{"formula": "TiV3O8", "sg": "#10", "xc": "SevenNet-0 (machine-learned potential)", "bulk modulus B0 [GPa]": 223}
{"formula": "Sc2ZnSiO6", "sg": "#14", "xc": "rigid-ion Morse (force field)", "bulk modulus B0 [GPa]": 182}
{"formula": "hexagonal Li3P", "sg": "P63/mmc", "xc": "DFT (PBEsol)", "bulk modulus B0 [GPa]": 41, "measured": "bulk modulus 30 GPa (hexagonal Na3As-type, powder, 300 K, XRD pressure-volume data)"}
{"formula": "fcc iron", "xc": "MACE-MPA-0 (machine-learned potential)", "remark": "not the ground state", "bulk modulus B0 [GPa]": 63, "measured": "bulk modulus 127 GPa (fcc, zero-pressure term of linear pressure fit, synchrotron X-ray diffraction)"}
{"formula": "rock-salt GeS", "sg": "Fm-3m", "xc": "MACE-MPA-0 (machine-learned potential)", "bulk modulus B0 [GPa]": 71, "measured": "GeS (alpha-SnS type, Pnma): bulk modulus 40.7 GPa"}
{"formula": "Nb", "sg": "Im-3m", "xc": "r2SCAN+rVV10", "bulk modulus B0 [GPa]": 183, "measured": "bulk modulus 171 GPa (bcc)"}
{"formula": "Cs3Bi (cesium bismuthide)", "sg": "#225", "case": "at 2 GPa", "xc": "SevenNet-l3i5 (machine-learned potential)", "bulk modulus B0 [GPa]": 14}
{"formula": "AlCu", "sg": "P4/mmm", "xc": "PET-OMat-S (machine-learned potential)", "remark": "doubtful: it relaxed to a cell whose proportions differ from the given one's by over 8%", "bulk modulus B0 [GPa]": 111}
{"formula": "Ba2ZrSnO6", "sg": "#123", "xc": "SevenNet-0 (machine-learned potential)", "bulk modulus B0 [GPa]": 146}
{"formula": "TaHfC2", "sg": "#12", "xc": "PET-MAD-S 1.6 (machine-learned potential)", "bulk modulus B0 [GPa]": 237}
{"formula": "LaSi2TaO8", "sg": "#82", "xc": "MACE-MPA-0 (machine-learned potential)", "bulk modulus B0 [GPa]": 179}
{"formula": "Nb3Fe3Ga2C2", "sg": "P-4m2", "xc": "MACE-MPA-0 (machine-learned potential)", "bulk modulus B0 [GPa]": 192}